Simulation summary

| Formula | Space group | Case | Method | Result | expt. |
|---|---|---|---|---|---|
| Bi1 In1 Te1 | P-3m1 | - | HSE06 hybrid DFT | volume 38 Å³/atom | - |
| Ag1 Al4 In1 Se8 | F-43m | - | r2SCAN meta-GGA | volume 23 Å³/atom | - |
| ZrTa2C3 | Immm | neutral C vacancy, C-rich | r2SCAN meta-GGA | formation energy 0.5 eV | - |
| Mg2NbN3 | C2/m | - | r2SCAN meta-GGA | density 4.88 g/cm³; energy above competing phases 17 meV/atom; cohesive energy 5.26 eV/atom | - |
| AgMgGaTe3 | C2221 | - | r2SCAN+rVV10 | density 5.18 g/cm³; energy above competing phases 14 meV/atom; cohesive energy 3.10 eV/atom | - |
| Sc3ZrO | P4/mmm | (112) surface | r2SCAN+rVV10 | surface energy 1.5 J/m2 | - |
| As1 La1 Ni2 Sb1 | P4/nmm | (102)-oriented surface, spin-restricted | r2SCAN meta-GGA | surface energy 1.0 J/m2 | - |
| lithium tetrachlorozincate | Fd-3m | - | r2SCAN meta-GGA | volume 20 Å³/atom | volume = 19.77 Å³/atom (diffraction) |